TiGeSi [No. 43] was studied in PET-OMAD-S (machine-learned potential), where its mean atomic volume equals 14.6 Å³/atom.
lead(II) selenite [No. 11] was studied in SevenNet-l3i5 (machine-learned potential), where its mean atomic volume equals 17.1 Å³/atom. Measurements on it find a volume of 16.00 Å³/atom (diffraction).
Within SevenNet-l3i5 (machine-learned potential), NbV2TiO8 [No. 47] is found to have a mean atomic volume of 11.1 Å³/atom.
Within GGA-PBE, AgPd3 [Pm-3m] is found to have a mean atomic volume of 15.9 Å³/atom.
BC8 carbon was studied in MEAM (force field), where its mean atomic volume equals 5.4 Å³/atom. In the lab, C (Fd-3m) shows a volume of 5.67 Å³/atom (323 K, diffraction).
MgO [Fm-3m] was studied in SevenNet-l3i5 (machine-learned potential), where its mean atomic volume equals 9.6 Å³/atom. Experimentally, it has a volume of 9.28 Å³/atom (77 K, diffraction).
Within r2SCAN meta-GGA, zincblende zinc monosulfide [No. 216] is found to have a mean atomic volume of 19.4 Å³/atom. As measured, ZnS (F-43m) has a volume of 19.78 Å³/atom (diffraction).
caesium cadmium triiodide [No. 221] was studied in MACE-MPA-0 (machine-learned potential), where its mean atomic volume equals 44.3 Å³/atom.